Computed values

## tetragonal perovskite lead(II) titanate
PBE results
volume per atom: 14 A^3/atom
experimental value: volume = 12.67 Å³/atom (158 K, diffraction)

## tungsten rhenium sulfide (WReS4) in R3m, pressure: 1.5 GPa
PBE+D3(BJ) results
theoretical VBM–CBM gap: 0.0 eV

## bismuth ruthenium iron oxide (Bi2RuFeO6) in R3, uniaxially strained by -0.8% along [0001]
PBEsol results
net magnetization: 0.4 μ_B/atom

## yttrium aluminum silicide (YAl2Si2) in P-3m1
r2SCAN results
DOS near EF (about ±0.2 eV): 0.306 states/eV per atom

## Ba2CaWO6 in Fm-3m, +1.6% biaxial strain in the (001) plane, other dimensions held
HSE06@PBE results
theoretical smallest direct gap: 4.620 eV
experimental value: unstrained Ba2CaWO6 (I4/m): band gap = 3.6 eV (powder, diffuse reflectance)

## beryllium selenate in I-4
MACE-MPA-0 (machine-learned potential) results
remark: without LO-TO splitting
top zone-centre optical mode: 845 cm^-1

## lead tin titanium oxide (Pb2SnTiO6) in P4/mmm
PBE0 results
theoretical VBM–CBM gap: 4.3 eV

## wurtzite cadmium(II) selenide in P63mc, (0001) in-plane biaxial strain of +0.8%
PBEsol results
theoretical VBM–CBM gap: 0.5 eV
experimental value: unstrained CdSe (hexagonal, P63mc): band gap = 1.7 eV

## Na3Hg intermetallic in Fm-3m
PBEsol results
length of lattice vector a: 7.586 Å
ρ_calc: 4.101 g/cm3
mean nearest-neighbour distance: 3.285 Å
experimental value: Na3Hg (α, Na3As type, P63/mmc): density = 3.56 g/cm³ (307 K, X-ray density from lattice parameters)

## manganese molybdenum germanide (MnMoGe2) in P21
WC results
net magnetization: 0.6 μ_B/atom

## SnSeTe in P63mc, pressure: 1 GPa
vdW-DF-C09 results
volume per atom: 28 A^3/atom

## Lu2ScAlO6 in P4/mmm
PBEsol results
remark: doubtful
harmonic average of the effective mass of holes over crystal directions: 0.665 m_0

## TaW6 intermetallic in I4/mmm, (001) in-plane biaxial strain of -1.5%
PBE results
length of lattice vector a: 3.150 Å
lattice parameter c: 22.74 Å
ρ_calc: 18.89 g/cm3
mean nearest-neighbour distance: 2.742 Å
shortest W–neighbor distance in the first coordination shell: 2.733 Å
longest center-to-vertex distance in the W coordination polyhedron: 2.791 Å

## Cd2Pb2S3Se in P3m1
PBEsol results
formation energy: -0.4 eV/atom

## V2SSe2 in P-3m1, pressure: 4 GPa
PBE+D3(BJ) results
net magnetization: 0.0 μ_B/atom

## tungsten sulfide selenide, free-standing 2D crystal
HSE06 results
theoretical VBM–CBM gap: 2.1 eV